Calculated properties

Within DFT-r2SCAN, rhombohedral Zn2Hg5Te7 in R-3m, rhombohedral is found to have a lattice constant a of 4.226 angstrom, a unit-cell parameter c of 73.24 angstrom, a crystal density of 8.912 g/cc and a mean nearest-neighbor separation of 2.976 angstrom.
monoclinic CuGeF4 in C2/c, monoclinic was studied in DFT-r2SCAN, where its lattice constant a equals 7.139 angstrom, its unit-cell parameter b equals 11.20 angstrom, its unit-cell parameter c equals 5.086 angstrom, its crystal density equals 4.341 g/cc, its mean nearest-neighbor separation equals 1.905 angstrom and its ∠(a, c) of the conventional cell equals 127.0 °.
Within DFT-r2SCAN, orthorhombic InAu3Sb2 in Cmcm, orthorhombic (-1% [100] uniaxial strain) is found to have a lattice constant a of 13.05 angstrom, a unit-cell parameter b of 7.650 angstrom, a unit-cell parameter c of 5.591 angstrom, a crystal density of 11.30 g/cc, a mean nearest-neighbor separation of 2.833 angstrom and a shortest bond length from In to its first coordination sphere of 2.878 angstrom.
trigonal W3TaS7Te in P3m1, trigonal (+3% [11-20] uniaxial strain) was studied in r2SCAN+D3(BJ), where its lattice constant a equals 3.255 angstrom, its unit-cell parameter c equals 25.02 angstrom, its crystal density equals 7.704 g/cc, its mean nearest-neighbor separation equals 2.440 angstrom, its shortest bond length from S to its first coordination sphere equals 2.395 angstrom and its largest S–ligand distance in the first coordination shell equals 2.467 angstrom.
Within DFT-r2SCAN, orthorhombic AuCuAg12 in Cmmm, orthorhombic (-0.5% [100] uniaxial strain) is found to have a lattice constant a of 4.050 angstrom, a unit-cell parameter b of 28.63 angstrom, a unit-cell parameter c of 4.084 angstrom, a crystal density of 10.90 g/cc, a mean nearest-neighbor separation of 2.852 angstrom and a shortest bond length from Au to its first coordination sphere of 2.822 angstrom.
orthorhombic SiTe (silicon monotelluride) in Cmc21, orthorhombic was studied in r2SCAN+rVV10, where its lattice constant a equals 3.842 angstrom, its unit-cell parameter c equals 4.066 angstrom, its crystal density equals 4.498 g/cc, its mean nearest-neighbor separation equals 2.454 angstrom, its shortest bond length from Te to its first coordination sphere equals 2.539 angstrom and its largest Te–ligand distance in the first coordination shell equals 2.539 angstrom.
Within DFT-r2SCAN, tetragonal BaZrSe3 (barium zirconium selenide) in I4/mcm, tetragonal is found to have a lattice constant a of 7.269 angstrom, a unit-cell parameter c of 10.78 angstrom, a crystal density of 5.431 g/cc and a mean nearest-neighbor separation of 2.791 angstrom.
orthorhombic PtNi5Co4 in Amm2, orthorhombic was studied in DFT-PBEsol, where its lattice constant a equals 3.508 angstrom, its unit-cell parameter b equals 3.506 angstrom, its unit-cell parameter c equals 17.77 angstrom, its crystal density equals 11.00 g/cc and its mean nearest-neighbor separation equals 2.454 angstrom.
monoclinic GaIn5P3As3 in Cm, monoclinic was studied in DFT-r2SCAN, where its lattice constant a equals 18.31 angstrom, its unit-cell parameter b equals 4.193 angstrom, its unit-cell parameter c equals 8.375 angstrom, its crystal density equals 5.101 g/cc, its mean nearest-neighbor separation equals 2.520 angstrom and its ∠(a, c) of the conventional cell equals 103.2 °.
Within DFT-r2SCAN, tetragonal Cu4MnS5 in I-4, tetragonal is found to have a lattice constant a of 8.215 angstrom, a unit-cell parameter c of 5.267 angstrom, a crystal density of 4.386 g/cc and a mean nearest-neighbor separation of 2.250 angstrom.
Within DFT-HSE06, monoclinic CdPb4Te5 in C2/m, monoclinic is found to have a lattice constant a of 15.06 angstrom, a unit-cell parameter b of 4.543 angstrom, a unit-cell parameter c of 11.12 angstrom, a crystal density of 7.901 g/cc, a mean nearest-neighbor separation of 3.159 angstrom and a ∠(a, c) of the conventional cell of 119.2 °.
Hf3Rh2PdAl3 in P-62m was studied in DFT-r2SCAN, where its lattice constant a equals 7.131 angstrom, its unit-cell parameter c equals 3.454 angstrom, its crystal density equals 10.14 g/cc, its mean nearest-neighbor separation equals 2.643 angstrom, its shortest bond length from Pd to its first coordination sphere equals 2.534 angstrom and its largest Pd–ligand distance in the first coordination shell equals 2.534 angstrom.
Within DFT-PBEsol, tetragonal PuNTe in P4/nmm, tetragonal (biaxially strained by +3% in the (001) plane) is found to have a lattice constant a of 3.973 angstrom, a unit-cell parameter c of 7.128 angstrom, a crystal density of 11.38 g/cc, a mean nearest-neighbor separation of 2.574 angstrom, a shortest bond length from N to its first coordination sphere of 2.249 angstrom and a largest N–ligand distance in the first coordination shell of 2.249 angstrom.
trigonal LuCaNaF6 in P3, trigonal was studied in DFT-PBEsol, where its lattice constant a equals 5.936 angstrom, its unit-cell parameter c equals 3.488 angstrom, its crystal density equals 5.491 g/cc and its mean nearest-neighbor separation equals 2.278 angstrom.
Within r2SCAN+D3(BJ), orthorhombic C16H8S3 in P212121, orthorhombic is found to have a lattice constant a of 3.850 angstrom, a unit-cell parameter b of 7.528 angstrom, a unit-cell parameter c of 41.21 angstrom, a crystal density of 1.648 g/cc and a mean nearest-neighbor separation of 1.245 angstrom. In experiments on it, a = 3.883, b = 7.594, c = 41.63 Å (173 K, diffraction, on the paper's own axes).
Within DFT-HSE06, SiN2 in Pa-3 is found to have a lattice constant a of 4.419 angstrom, a crystal density of 4.317 g/cc, a mean nearest-neighbor separation of 1.598 angstrom, a shortest bond length from N to its first coordination sphere of 1.454 angstrom and a largest N–ligand distance in the first coordination shell of 1.454 angstrom. Measurements on it find a = 4.437 Å.